Computed values

Within DFT-r2SCAN, ε-TiO (-0.75% isotropic strain within the (0001) plane) is found to have a volume of 10.2 Å³/atom. In experiments on unstrained TiO (Fm-3m), the volume is 9.11 Å³/atom (diffraction).
Within SevenNet-l3i5 (machine-learned potential), EuCu2Al (#166) is found to have a bulk elastic modulus of 60 GPa.
Within HISS, ordered V3Sn0.5Ge0.5 (#200) (remark: doubtful: the cells may be in different spin or electronic states, so their differences needn't come from the stated change) is found to have a density of states within about 0.2 eV of the Fermi energy of 0.668 states/eV per atom.
CaRhSe3 (#63) was studied in DFT-r2SCAN, where its density of states within about 0.2 eV of the Fermi energy equals 0.502 states/eV per atom.
FrK2AgAu2Bi2 (C2/m) was studied in DFT-HSE06, where its ΔE_f equals -0.40 eV per atom.
Within LAK, Ca2SnO4 (#55) (+3% isotropic strain within the (010) plane) is found to have a volume of 13.7 Å³/atom. Experimentally, unstrained Ca2SnO4 (Pbam) has a volume of 13.02 Å³/atom (diffraction).
TiMoZrS3Se3 (R3) was studied in rev-vdW-DF2, where its density of states within about 0.2 eV of the Fermi energy equals 0.620 states/eV per atom, its spin polarization near the Fermi level equals 6.13 % and its highest spin moment of any atom equals 0.541 Bohr magnetons.
Within SevenNet-0 (machine-learned potential), NiO2 (#225) (remark: doubtful: it includes the strain energy of another functional's geometry) is found to have a ΔE (vs. P-3m1 phase) of 226.2 meV per atom.
Fe4Co2SiGe (#115) ([001], [100] shear strain component = +6.75%) was studied in DFT-r2SCAN, where its net spin moment equals 1.39 Bohr magnetons per atom.
LiLuNiGe (#216) was studied in DFT-HSE06, where its computed minimum direct energy gap equals 1.195 eV and its m_h* (harmonic average over directions) equals 0.218 m₀.
Within DFT-HSE06, In7PAs4Sb2 (#160) is found to have a computed E_g of 0.00 eV.
Within MS1, Mg3Pt3Ga2 (#71) is found to have a density of states within about 0.2 eV of the Fermi energy of 0.274 states/eV per atom.